Computed values

Crystal	Space group	Case	Functional	Remark	Result	measured
KLi2F3	#71	+1.6% (010) biaxial strain, out-of-plane dimension fixed	evGW0@PBEsol	-	calculated band-gap energy 11.54 eV	-
vanadium diboride	#166	+1.6% [0001] uniaxial strain, lateral dimensions fixed	SevenNet-0 (machine-learned potential)	without LO-TO splitting	highest optical phonon frequency at Γ 957 cm⁻¹	-
TiNiAl2	P4/mmm	-	RPA@r2SCAN	-	ΔE_f -0.52 eV atom⁻¹	-
Ta2V3Cr	#166	-	DFT (PBEsol)	without LO-TO splitting	highest optical phonon frequency at Γ 402 cm⁻¹	-
silicon carbide	#187	-3% [0001] uniaxial strain, lateral dimensions fixed	r2SCAN+rVV10	-	strain energy 1.404 meV atom⁻¹; applied uniaxial stress (σ > 0 for tension) -1.046 GPa	-
Ti2TaAlC2	#186	-	MS1	-	volume 12.8 Å3/atom	-
In2Al3As3P2	R3m	-	RS-DDH	-	calculated minimum direct band gap 2.058 eV	-
BaMn2Sb2	#139	-	DFT (PBEsol)	not the ground state; without LO-TO splitting	highest optical phonon frequency at Γ 212 cm⁻¹	-
Pt5Ga	#189	-	r2SCAN+D3(BJ)	-	density of states within about 0.2 eV of the Fermi energy 0.952 states/eV per atom	-
In3Y2SbTe6	#8	-	PET-OMAD-S (machine-learned potential)	-	volume 32.5 Å3/atom	-
NbAsS	#71	+3% [001] uniaxial strain, lateral dimensions fixed	DFT (PBEsol)	-	density of states within about 0.2 eV of the Fermi energy 0.763 states/eV per atom; strain energy 10.09 meV atom⁻¹; applied uniaxial stress (σ > 0 for tension) 6.108 GPa	-
SiGe	P3m1	-	DFT (LDA)	without LO-TO splitting	highest optical phonon frequency at Γ 415 cm⁻¹	Si0.5Ge0.5 (diamond-type random alloy, Fd-3m): highest zone-centre phonon 490 cm⁻¹ (film, 300 K, Raman scattering)
CsHO	#36	in the unit cell of FrHO	DFT (PBEsol)	-	calculated minimum direct band gap 3.597 eV	-
Sr2RuAlO6	#225	-	MACE-MPA-0 (machine-learned potential)	not the ground state	VRH shear modulus G 82.09 GPa; Hill-averaged Young's modulus 209.8 GPa; C11 250.1 GPa; C12 110.8 GPa; C44 91.60 GPa; Poisson's ratio (Voigt–Reuss–Hill average) 0.278	-
Ti2SnN	#160	-	r2SCAN+D3(BJ)	-	density of states within about 0.2 eV of the Fermi energy 0.544 states/eV per atom; mean Fermi speed 3.971 10⁵ m/s; Drude plasma energy ħω_p averaged over directions 4.569 eV; basal-plane Drude plasma energy ħω_p 5.266 eV; c-axis unscreened plasma energy 2.678 eV; ρ_0λ averaged over transport directions 12.51 10⁻¹⁶ Ω m²	-
Rb2SnH6	#164	-	MACE-MPA-0 (machine-learned potential)	-	VRH shear modulus G 7.71 GPa; Hill-averaged Young's modulus 20.10 GPa; C11 27.10 GPa; C12 11.41 GPa; C13 13.45 GPa; C33 23.46 GPa	-
InGaAl3As5	R3m	-	DFT (r2SCAN)	without LO-TO splitting	highest optical phonon frequency at Γ 384 cm⁻¹	-
Ru2Ag	#187	-	PET-OMat-S (machine-learned potential)	without LO-TO splitting	highest optical phonon frequency at Γ 283 cm⁻¹	-
AlPS3Se	P1	-	AFQMC	-	cohesive energy 3.766 eV atom⁻¹	-
Hf2NSe	#194	-	DFT (PBEsol)	without LO-TO splitting	highest optical phonon frequency at Γ 535 cm⁻¹	-
Cs2Li2SSe	#99	-	optB88-vdW	-	calculated band-gap energy 2.43 eV	-
ZrWS2Te2	#156	-	rev-vdW-DF2	without LO-TO splitting	highest optical phonon frequency at Γ 363 cm⁻¹	-
BaFe2PAs	#107	uniaxially strained by -0.75% along [100]	DFT (PBEsol)	without LO-TO splitting	highest optical phonon frequency at Γ 425 cm⁻¹	-
K2NaNbO4	#82	-	DFT (PBEsol)	-	lattice parameter a 5.717 angstrom; c-axis length 9.268 angstrom; crystal density 2.829 g cm⁻³; mean nearest-neighbor separation 2.112 angstrom	-